First-principles data

Compound	Space group	System	measured	Theory	Remark	Result
Ba2TiSnS6	Fm-3m	-	-	SCAN	-	density of electronic states g(E) within roughly 0.2 eV on either side of the Fermi level 0.186 states/eV per atom
MgSiPBi	I212121	-	-	BEEF-vdW	-	volume 27 Å3/atom
ordered SrSe<sub>0.4</sub>S<sub>0.4</sub>Te<sub>0.2</sub>	Cm, no. 8	-	-	BEEF-vdW	doubtful	effective mass of electrons 0.43 m₀
LaHf2Hg3In6	C2/m	-	-	r²SCAN	-	E<sub>form</sub> -0.3 eV per atom
HfPdGe	F-43m, no. 216	-	-	PET-OMat-S (machine-learned potential)	without LO-TO splitting	highest optical phonon frequency at Γ 196 cm^-1
Rh<sub>2</sub>CuAl<sub>4</sub>	P4/mmm, no. 123	-	-	PET-MAD-S 1.6 (machine-learned potential)	without LO-TO splitting	highest optical phonon frequency at Γ 350 cm^-1
orthorhombic NbRu<sub>2</sub>Ta<sub>2</sub>W	Cmmm	-	-	MACE-MPA-0 (machine-learned potential)	-	lowest zone-centre optic mode frequency (negative when imaginary) 92.47 cm^-1
Heusler MnCo<sub>2</sub>Sn	-	ε_[110] = -3%, uniaxial	-	r²SCAN	-	density 9.304 g/cc; average nearest-neighbor distance 2.539 Å; minimum distance from Co to its nearest neighbors 2.536 Å; longest Co bond length in the first coordination shell 2.598 Å; avg. transverse strain ε<sub>T</sub> 0.887 %
MgZrFe<sub>4</sub>	F-43m, no. 216	-	-	EAM (force field)	-	compression modulus 186 GPa
SnTe	P63/mmc	-	-	PET-OMat-S (machine-learned potential)	-	Γ-point frequency of the computational cell's topmost phonon branch 125.8 cm^-1
ordered K<sub>1.5</sub>Na<sub>0.5</sub>CuAs	Pm, no. 6	-	-	PET-OMat-S (machine-learned potential)	-	E<sub>form</sub> -0.3 eV per atom
idealized high-cristobalite GaPO<sub>4</sub>	-	-	GaPO4 (P3121): density 3570 kg/m³	r²SCAN	-	density 2.443 g/cc; average nearest-neighbor distance 1.565 Å; a-axis lattice constant 7.651 Å; avg. NN distance at the P site (4 neighbors) 1.519 Å
D022 VPd<sub>3</sub>	-	under biaxial strain of -1% in the (001) plane	-	r²SCAN	-	lowest zone-centre optic mode frequency (negative when imaginary) 143.5 cm^-1
Na<sub>2</sub>SbO<sub>3</sub>F	I4mm, no. 107	-	-	HISS	-	calculated E<sub>g</sub> 4.4 eV
Ba<sub>4</sub>MgTe<sub>5</sub>	R-3m, no. 166	-	-	HSE06	-	θ<sub>D</sub> from the mean sound velocity 166.9 K
LaAl<sub>4</sub>AgS<sub>8</sub>	R3m, no. 160	-	-	HSE06	-	effective mass of electrons 0.35 m₀
Sc2ZnGeN4	I-4	-	-	PBEsol	-	static ε<sub>r</sub> 12
Ti2CuZn	Cmmm	-	-	r²SCAN	-	density 6.243 g/cc; average nearest-neighbor distance 2.667 Å; mean separation ⟨d⟩ between copper and its 8 closest neighbors 2.645 Å
ordered Ga<sub>0.5</sub>Al<sub>0.5</sub>P	R3m, no. 160	under biaxial strain of +0.75% in the (0001) plane	-	r²SCAN	-	volume 21 Å3/atom
KInS	Cmcm	-	-	r²SCAN	-	volume 30 Å3/atom
Al2AsSb	R3m	-	-	HSE06	-	calculated E<sub>g</sub> (direct) 1.125 eV
NaCaAlH6	F-43m	-	-	HSE06	-	calculated E<sub>g</sub> 3.2 eV
TaCdI<sub>4</sub>	C2/m, no. 12	-	-	r²SCAN+D3(BJ)	-	E<sub>form</sub> -0.5 eV per atom
W<sub>2</sub>FeB<sub>2</sub>	Immm, no. 71	-	-	PBEsol	-	compression modulus 364 GPa
Sc<sub>2</sub>AlN<sub>3</sub>	I4/mmm, no. 139	pressurized to 4.5 GPa	-	GAM	-	lowest zone-centre optic mode frequency (negative when imaginary) 54.78 cm^-1
ordered MgBiS<sub>2</sub>I<sub>0.5</sub>Br<sub>0.5</sub>	Cm, no. 8	-	-	r²SCAN	-	density 5.307 g/cc; average nearest-neighbor distance 2.618 Å; a-axis lattice constant 12.98 Å; lattice parameter b 3.979 Å; cell length c 9.722 Å; conventional-cell β 92.48 deg
ordered In<sub>0.75</sub>Al<sub>0.25</sub>As<sub>0.5</sub>Sb<sub>0.5</sub>	Pmm2, no. 25	-	-	GAM	-	compression modulus 38 GPa
ordered Sn<sub>0.125</sub>Ge<sub>0.625</sub>Si<sub>0.25</sub>	Cmm2, no. 35	-	-	GFN1-xTB (tight binding)	-	density of electronic states g(E) within roughly 0.2 eV on either side of the Fermi level 0.043 states/eV per atom
ordered CaTe<sub>0.25</sub>Se<sub>0.75</sub>	R-3m, no. 166	-	-	r²SCAN	-	E<sub>form</sub> -2.2 eV per atom
beta-WP<sub>2</sub>	-	under biaxial strain of +2% in the (001) plane	unstrained WP2 (Cmc21): highest zone-centre phonon 550 cm⁻¹ (single crystal, Raman scattering)	PET-OMAD-S (machine-learned potential)	without LO-TO splitting	highest optical phonon frequency at Γ 507 cm^-1
SrAuSn	P6<sub>3</sub>/mmc, no. 194	same cell size and shape as BaAuSn	-	r²SCAN	-	calculated E<sub>g</sub> 0.0 eV
Cu2IrAg	Pmmm	-	-	PBEsol	-	E<sub>form</sub> 0.2 eV per atom